DFT (PBEsol) run on SiGeN2O [P1, triclinic], +1.5% biaxial strain in the (001) plane, other dimensions held finished: total energy per atom referenced to zero strain = 4.577 meV/atom, ⟨σ_∥⟩ (tension positive) = 3.961 GPa
DFT (r2SCAN) run on B1 barium oxide, +2.4% biaxial strain in the (001) plane, other dimensions held finished: lowest optical-branch frequency at the BZ center (negative for an imaginary mode) = 34.61 cm-1, average electronic part of the relative permittivity = 3.846, isotropically averaged refractive index n(λ → ∞) = 1.961, double refraction (n_e − n_o) = 0.015; vs experimental value: unstrained BaO (Fm-3m): electronic permittivity 3.9 (from n squared), refractive index 1.98 (at 589.3 nm, 293 K)
DFT (r2SCAN) run on NbVN [P31m] finished: DOS within ~0.2 eV of E_F = 0.428 states/eV per atom
LAK run on In2Au [P4/mmm, tetragonal] finished: DOS within ~0.2 eV of E_F = 0.413 states/eV per atom
r2SCAN+rVV10+SOC run on AlGa2B2N5 [R3m, rhombohedral] finished: formation energy = -0.81 eV per atom
PET-OMat-S (machine-learned potential) run on Ta2IrCo5 [Amm2] (remark: without LO-TO splitting) finished: top zone-centre optical mode = 267 cm-1
PET-OMat-S (machine-learned potential) run on Ag2BaGeSSe3 [P1, triclinic], -2% uniaxial strain along [100] finished: lowest optical-branch frequency at the BZ center (negative for an imaginary mode) = 34.41 cm-1
hybrid DFT (HSE06) run on chalcopyrite zinc tin phosphide, -1.5% uniaxial strain along [110] finished: calculated band gap E_g = 1.64 eV; vs experimental value: unstrained ZnSnP2 (I-42d): band gap 1.45 eV (298 K)
DFT (PBEsol) run on SiC (silicon carbide) [Imm2, orthorhombic], +3% biaxial strain in the (001) plane (remark: without LO-TO splitting) finished: top zone-centre optical mode = 844 cm-1; vs experimental value: unstrained SiC (3-layer polytype, F-43m): highest zone-centre phonon 795 cm⁻¹ (Raman)
rev-vdW-DF2 run on tetragonal germanium disulfide [I-42d, tetragonal] finished: V/N = 23.4 Å³/atom; vs experimental value: volume 22.88 Å³/atom (diffraction)
r2SCAN+SOC run on ZnCu2GeTe4 [I-4, tetragonal], -0.5% biaxial strain in the (110) plane finished: calculated band gap E_g = 0.00 eV
MACE-MPA-0 (machine-learned potential) run on Ga2ZnPt2 [P-3m1, trigonal] finished: formation energy = -0.60 eV per atom
WC run on SrCuSeF [P4/nmm], +2% uniaxial strain along [110] finished: V/N = 18.0 Å³/atom; vs experimental value: unstrained SrCuSeF (P4/nmm): volume 18.25 Å³/atom (diffraction)
DFT (PBEsol) run on Al2CuPt3 [P4/mmm, tetragonal], on the lattice of Rh3CuAl2 finished: calculated band gap E_g = 0.00 eV
DFT (PBEsol) run on CdCaOSe [P6_3mc, hexagonal] finished: V/N = 20.5 Å³/atom
r2SCAN-L run on Cd3S2Te [Cmc21] finished: calculated band gap E_g = 1.25 eV
hybrid DFT (HSE06) run on ZnCdMg2Se4 [Amm2, orthorhombic] finished: calculated band gap E_g = 2.55 eV
hybrid DFT (HSE06) run on YBaO2Cl [P4mm, tetragonal] finished: calculated band gap E_g = 4.78 eV
DFT (r2SCAN) run on Al4Se3S2 [C2/m, monoclinic] finished: calculated density = 3.842 g/cc, average nearest-neighbor distance ⟨d_NN⟩ = 2.493 angstrom, lattice parameter along the a axis = 12.42 angstrom, unit cell dimension b = 3.664 angstrom, unit-cell parameter c = 9.107 angstrom, β (conventional cell) = 121.5 deg
DFT (PBEsol) run on SnCdAgCuSe4 [I-4, tetragonal] finished: formation energy = -0.32 eV per atom
DFT (PBEsol) run on SnHg3SeTe3 [P4/mmm, tetragonal] finished: formation energy = -0.11 eV per atom
DFT (PBEsol) run on Pd3LiCa8 [P422, tetragonal] finished: DOS within ~0.4 eV of E_F = 0.707 states/eV per atom, polycrystalline shear modulus in the Voigt-Reuss-Hill approximation = 14.26 GPa, E_Hill = 37.47 GPa, C11 = 58.80 GPa, C12 = 23.30 GPa, C13 = 21.99 GPa
PET-OMat-S (machine-learned potential) run on IrRh3 [Pm-3m, cubic], +3% uniaxial strain along [001], other dimensions held (remark: without LO-TO splitting) finished: top zone-centre optical mode = 200 cm-1
PET-MAD-S 1.6 (machine-learned potential) run on Ga2AgAsS2 [I-4m2, tetragonal] finished: V/N = 22.2 Å³/atom
rVV10 run on ZrSn3Se8 [R-3m] finished: DOS within ~0.4 eV of E_F = 0.408 states/eV per atom
AK13 run on SrMg2Zr2O7 [Imm2] finished: calculated band gap E_g = 3.90 eV
DFT-LDA run on PbS2 (lead(IV) sulfide) [I4/mcm, tetragonal], on the lattice of PbSe2 finished: calculated band gap E_g = 0.00 eV
DFT (r2SCAN) run on Sc2Mn3Fe [R-3m] (remark: doubtful) finished: V/N = 14.1 Å³/atom
SevenNet-l3i5 (machine-learned potential) run on Al2Ni3Ca [P6/mmm, hexagonal], at 8 GPa finished: V/N = 14.2 Å³/atom
DFT (r2SCAN) run on AlFe6Ge [P4/mmm, tetragonal] (remark: without LO-TO splitting) finished: top zone-centre optical mode = 358 cm-1
DFT (PBEsol) run on AgPdSrBa [Amm2, orthorhombic], -2% biaxial strain in the (001) plane finished: DOS within ~0.2 eV of E_F = 0.504 states/eV per atom, mean Fermi speed = 5.108 10⁵ m/s, total energy per atom referenced to zero strain = 4.305 meV/atom, ⟨σ_∥⟩ (tension positive) = -1.170 GPa
OFR2 run on Mg5ZnO6 [R32], +1% biaxial strain in the (0001) plane finished: total energy per atom referenced to zero strain = 1.629 meV/atom, ⟨σ_∥⟩ (tension positive) = 2.478 GPa